First-principles data

Mg2TlInH6 (P4/mmm), +3.6% biaxial strain in the (100) plane by PBE -> lattice constant c 16.67 Å, density 4.575 g/cm³, mean distance to the nearest neighbour 2.185 Å, shortest distance from In to its first shell of neighbours 2.837 Å, longest distance from In to its first shell of neighbours 2.927 Å, strain normal to the (100) plane -2.566 %
Sr2TiSnO6 (Fm-3m), at 4.5 GPa by rigid-ion Morse (force field) -> volume 12.4 Å³/atom
Pb₆SSe₂Te₃ (C2/m, no. 12), +1.2% biaxial strain in the (001) plane by PBEsol -> energy relative to the unstrained cell 1.822 meV/atom, mean in-plane stress, positive in tension 0.805 GPa
In₃Al₂BN₆ (P31m, no. 157), +1% uniaxial strain along [0001] by GLLB-SC -> theoretical band gap 1.59 eV
Pb₂HfTiO₆ (P4mm, no. 99) by r2SCAN -> lowest optical phonon at the zone centre (negative if imaginary) 41.76 cm⁻¹
GeSiO₄ (Cmmm, no. 65) by PBEsol -> density 5.239 g/cm³, mean distance to the nearest neighbour 1.815 Å
MgCd2ZnO4 (P3m1) by HSE06@PBE -> theoretical band gap 1.82 eV
Sr₂TiRuO₆ (P4/mmm, no. 123), at 3 GPa by PET-OMat-S (machine-learned potential) -> volume 12.1 Å³/atom
L12 Fe₃Ga (Pm3̄m, no. 221), -1.6% uniaxial strain along [001] by PBE -> lowest optical phonon at the zone centre (negative if imaginary) 182.0 cm⁻¹
W₇Mo (C2/m, no. 12) by SevenNet-l3i5 (machine-learned potential) -> volume 16.2 Å³/atom
AgSO₃ (P2₁/m, no. 11) by PBE+D3(BJ) -> lattice constant a 5.153 Å, lattice constant b 6.633 Å, lattice constant c 7.551 Å, density 4.870 g/cm³, mean distance to the nearest neighbour 1.694 Å, β of the conventional cell 96.76 °
Cd₅S₂Se₂Te (I4̄m2, no. 119), at 0.5 GPa by PBEsol -> lattice constant a 4.290 Å, lattice constant c 30.10 Å, density 5.466 g/cm³, mean distance to the nearest neighbour 2.592 Å, shortest distance from S to its first shell of neighbours 2.544 Å, longest distance from S to its first shell of neighbours 2.548 Å
rutile-type ZrO₂ (P4₂/mnm, no. 136), -1.2% biaxial strain in the (100) plane by r2SCAN -> theoretical smallest direct gap 4.144 eV [experimental value: unstrained ZrO2 (monoclinic, P21/c): smallest direct gap 5.3 eV (electron energy loss spectroscopy)]
Hf₂SiGeO₈ (Imm2, no. 44) by PBEsol -> electron effective mass 0.41 m_e
HgZnS₂ (R3m, no. 160) by PET-OMat-S (machine-learned potential) -> volume 23.4 Å³/atom
MgCdSe₂ (R3m, no. 160), at 4.5 GPa by GLLB-SC -> electron effective mass 0.17 m_e